| Compound | Space group | System | Functional | Remark | Result | experiment |
|---|---|---|---|---|---|---|
| TaNbSSe₃ | P3m1 | - | PBE+D3(BJ) | - | cell length a 3.392 Å; unit cell dimension c 24.32 Å; crystallographic density Dx 7.438 g/cc; average nearest-neighbor distance ⟨dNN⟩ 2.550 Å; minimum first-shell distance around S 2.469 Å; longest center-to-vertex distance in the S coordination polyhedron 2.471 Å | - |
| Fe₃CoPt₄Ni₄ | Pmm2 | -1% uniaxial deformation along [100] | EAM (force field) | - | strain energy per atom 0.298 meV/atom; axial stress under uniaxial loading (tensile positive) -0.776 GPa | - |
| GeSiO₄ | Cmmm | -1% (001) biaxial strain | DFT-PBEsol | without LO-TO splitting | top zone-centre optical mode 900 cm⁻¹ | - |
| InF₃ (indium(III) fluoride) | Pm3̄m | - | PET-MAD-S 1.6 (machine-learned potential) | without LO-TO splitting | top zone-centre optical mode 560 cm⁻¹ | - |
| In₂AlAs₃ | Pm | - | DFT-PBEsol | doubtful: the gap is so narrow that the bands may be inverted | electron effective mass 0.02 m₀ | - |
| W3Al5 | P4/mmm | - | PET-OMAD-S (machine-learned potential) | - | volume per atom 15.1 Å³/atom | - |
| InAlSb₂ | Amm2 | strained +4.5% in shear between [100] and [010] | r²SCAN+D4 | - | calculated bandgap 0.00 eV | - |
| cubic perovskite cesium cadmium fluoride | Pm3̄m | - | PET-MAD-S 1.6+D3(BJ) (machine-learned potential) | - | volume per atom 17.7 Å³/atom | - |
| NbTi₂MoC₄ | Cmm2 | - | MACE-MPA-0 (machine-learned potential) | - | enthalpy of formation -0.22 eV/atom | - |
| joegoldsteinite (manganese thiochromite) | - | - | DFT (LDA) | not the ground state | calculated bandgap 0.00 eV | - |
| YScO₃ (yttrium scandate) | R3̄ | - | PBE0 | - | calculated lowest direct bandgap 7.092 eV | - |
| ScTaO4 | P21 | +4.5% biaxial strain in the (100) plane, other dimensions held | DFT-PBEsol | doubtful | electron effective mass 2.34 m₀ | - |
| BiAs₅Se₂Te₇ | - | nanosheet | DFT-PBEsol | doubtful | EA 4.52 eV | - |
| ScTiPt₂ | Amm2 | - | DFT-PBEsol | - | calculated bandgap 0.00 eV | - |
| γ-titanium aluminide | P4/mmm | - | PBE+rVV10L | - | average DOS within approximately ±0.2 eV of the Fermi level 0.913 states/eV per atom | - |
| Si₂GeSn | P4̄m2 | +2% (001) biaxial strain | DFT-PBEsol | without LO-TO splitting | top zone-centre optical mode 360 cm⁻¹ | - |
| CoPtCu₆ | P6̄m2 | +1.5% (0001) biaxial strain | DFT (LDA) | - | calculated bandgap 0.00 eV | - |
| MnFeP₂ | Cc | - | AM05 | doubtful: it includes the strain energy of another functional's geometry | enthalpy of formation -0.73 eV/atom | - |
| MgFeF₄ | Cmmm | -0.75% uniaxial deformation along [001] | PBE+U | - | calculated bandgap 3.27 eV | - |
| hexagonal caesium cadmium bromide | - | - | DFT-PBEsol | - | lowest zone-centre optic mode frequency (negative when imaginary) 20.50 cm⁻¹; orientationally averaged electronic relative permittivity εr,∞ 3.568; n∞ (orientational average) 1.889; birefringence (ne − no) 0.048 | refractive index = 1.76 (at 1000 nm, quoted in a review table) |
| BaNi₂GaSi | I4mm | - | MACE-MPA-0 (machine-learned potential) | - | enthalpy of formation -0.44 eV/atom | - |
| Ga₄TeSeS₂ | P3m1 | - | PET-OMAD-S+D3(BJ) (machine-learned potential) | - | B0 37 GPa | - |
| TaMoN₂I₂ | P6̄m2 | - | PBE+D3(BJ) | - | calculated bandgap 0.00 eV | - |
| B5AlN6 | R3 | - | DFT-PBE | - | crystallographic density Dx 3.419 g/cc; average nearest-neighbor distance ⟨dNN⟩ 1.597 Å; cell length a 4.614 Å; unit cell dimension c 13.05 Å; mean distance between the boron site and the 4 closest atoms 1.600 Å | - |
| SnSSe | P3m1 | P3m1-ordered, unlike-pair fraction 40% | HSEsol | doubtful: it includes the strain energy of another functional's geometry | total energy minus that of the P3m1 configuration in which 20% of pairs are unlike 2.782 meV/atom | - |
| Au3CuNi2Sn2 | Amm2 | -3.6% uniaxial strain along [100] | DFT-r2SCAN | - | volume per atom 16.7 Å³/atom | - |
| PbSi₅C₆ | P3m1 | +1.6% (101̄0) biaxial strain | GFN1-xTB (tight binding) | - | strain energy per atom 7.667 meV/atom; average in-plane normal stress (+ tensile, − compressive) 6.178 GPa | - |
| ScInN₂ | P4/mmm | - | DFT-PBEsol | - | calculated lowest direct bandgap 0.958 eV | - |
| GaAlP₂ | P3m1 | - | PET-MAD-S 1.6 (machine-learned potential) | - | shear modulus (VRH average) 48.85 GPa; polycrystalline Young's modulus (Hill) 121.9 GPa; second-order elastic constant C11 151.2 GPa; second-order elastic constant C12 52.17 GPa; second-order elastic constant C13 35.12 GPa; second-order elastic constant C33 178.4 GPa | - |
| AlBNAs | P6̄m2 | -0.5% (0001) biaxial strain | PBE+D3(BJ) | - | electron effective mass 0.24 m₀ | - |
| YZnPO | R-3m | -1.6% biaxial strain in the (10-10) plane | PET-OMAD-S (machine-learned potential) | - | volume per atom 15.7 Å³/atom | - |
| Cd5MgS5Se | P31m | - | PBEsol+D3(BJ) | - | electron effective mass 0.13 m₀ | - |